Computed values

| Crystal | Space group | measured | Method | Result |
|---|---|---|---|---|
| cubic sodium niobate | - | volume = 12.24 Å³/atom (diffraction) | GGA-PBE | volume 12.6 A^3/atom |
| NiLa2O4 | P4/nmm | - | r2SCAN+U | formation energy per atom -3.02 eV atom⁻¹ |
| OsSrSi | P4/nmm | - | r2SCAN+rVV10 | volumetric mass density 7.32 g/cc; E_coh per atom 5.56 eV atom⁻¹; DOS(E_F) 0.346 per eV per atom |
| SrIr2As2 | I4/mmm | - | GGA-PBE | formation energy per atom -0.59 eV atom⁻¹ |